K4Po2Te (R-3m); DFT-HSE06; theoretical smallest direct band-gap energy Eg,dir: 1.49 eV
CdI2 (No. 166); DFT-HSE06; theoretical smallest direct band-gap energy Eg,dir: 3.42 eV; vs lab value: CdI2 (P63mc): smallest direct gap 3.8 eV (at an unstated temperature, by optical reflectivity, on a single crystal)
RbBiF4 (No. 11); rev-vdW-DF2; theoretical smallest direct band-gap energy Eg,dir: 4.84 eV
NbO2F (No. 9); DFT-r2SCAN; theoretical smallest direct band-gap energy Eg,dir: 2.66 eV; vs lab value: NbO2F (alloy, Pm-3m): band gap 3.1 eV (diffuse reflectance)
TlGaNH (No. 156), spin-restricted; HSE06+D3; theoretical smallest direct band-gap energy Eg,dir: 1.12 eV; mass density: 7.68 g/cm3
BN (Fm-3m); DFT-HSE06; theoretical smallest direct band-gap energy Eg,dir: 7.26 eV; vs lab value: BN (hexagonal (layered), P63/mmc): smallest direct gap 6.42 eV (film, 300 K, photocurrent excitation spectroscopy)
Ba2Sr2Ti3GeO12 (R-3m); DFT-r2SCAN; theoretical smallest direct band-gap energy Eg,dir: 2.34 eV
LaTeCl (No. 129); DFT-HSE06; theoretical smallest direct band-gap energy Eg,dir: 1.17 eV; theoretical energy gap including spin-orbit interaction: 0.85 eV
stannite Cu2MgSnSe4; DFT-HSE06; theoretical smallest direct band-gap energy Eg,dir: 0.98 eV
Ca3SbN (No. 194); DFT-HSE06; theoretical smallest direct band-gap energy Eg,dir: 1.23 eV
CaC2O2N2 (No. 161); DFT-HSE06; theoretical smallest direct band-gap energy Eg,dir: 5.43 eV; mass density: 2.63 g/cm3; energy above the lowest-energy combination of other phases: 14 meV per atom
cubic perovskite AgMgF3; DFT-HSE06; theoretical smallest direct band-gap energy Eg,dir: 4.93 eV
LiCu5I6 (No. 156); DFT-HSE06; theoretical smallest direct band-gap energy Eg,dir: 3.10 eV
laurionite (Pb(OH)Cl); DFT-HSE06; theoretical smallest direct band-gap energy Eg,dir: 4.51 eV
LiCaSb (No. 216); r2SCAN+rVV10; theoretical smallest direct band-gap energy Eg,dir: 2.31 eV
NiHfS2 (No. 160); DFT-HSE06; theoretical smallest direct band-gap energy Eg,dir: 1.24 eV
NaMn2AuP2 (No. 107); DFT-HSE06; theoretical smallest direct band-gap energy Eg,dir: 1.30 eV; mass density: 4.98 g/cm3
PbGeTeO6 (No. 149); DFT-HSE06; theoretical smallest direct band-gap energy Eg,dir: 4.02 eV; mass density: 6.76 g/cm3; energy above the lowest-energy combination of other phases: -61 meV per atom
SbBr2F (No. 8); DFT-HSE06; theoretical smallest direct band-gap energy Eg,dir: 3.73 eV
LiSCN (R3m); DFT-HSE06; theoretical smallest direct band-gap energy Eg,dir: 5.40 eV; mass density: 1.65 g/cm3; energy above the lowest-energy combination of other phases: 253 meV per atom
Cs2LiBiCl6 (No. 225); r2SCAN+rVV10; theoretical smallest direct band-gap energy Eg,dir: 4.39 eV
InAlAs2 (No. 160); optB86b-vdW; theoretical smallest direct band-gap energy Eg,dir: 0.46 eV
CsAsI4 (No. 63); DFT-PBE; theoretical smallest direct band-gap energy Eg,dir: 0.37 eV
KGeIF2 (No. 11); DFT-HSE06; theoretical smallest direct band-gap energy Eg,dir: 4.06 eV
KC4N3 (No. 2); DFT-HSE06; theoretical smallest direct band-gap energy Eg,dir: 5.11 eV
(HF)(ClF) (No. 36); DFT-HSE06; theoretical smallest direct band-gap energy Eg,dir: 4.75 eV
GaSeBr (No. 186); HSE06+D3; theoretical smallest direct band-gap energy Eg,dir: 2.70 eV; mass density: 4.77 g/cm3; energy above the lowest-energy combination of other phases: 12 meV per atom; vs lab value: GaSeBr (phase not stated): density 3.96 g/cm³
BaAu2O2 (No. 141); DFT-HSE06; theoretical smallest direct band-gap energy Eg,dir: 2.63 eV
TiSnO4 (Pnc2); DFT-HSE06; theoretical smallest direct band-gap energy Eg,dir: 4.71 eV
Sr2ZrTeO6 (No. 148); DFT-HSE06; theoretical smallest direct band-gap energy Eg,dir: 2.85 eV
Mg2CdAs2 (No. 164); DFT-HSE06; theoretical smallest direct band-gap energy Eg,dir: 1.12 eV
LiAuTe (Cmcm); DFT-HSE06; theoretical smallest direct band-gap energy Eg,dir: 2.53 eV; mass density: 6.60 g/cm3; energy above the lowest-energy combination of other phases: 53 meV per atom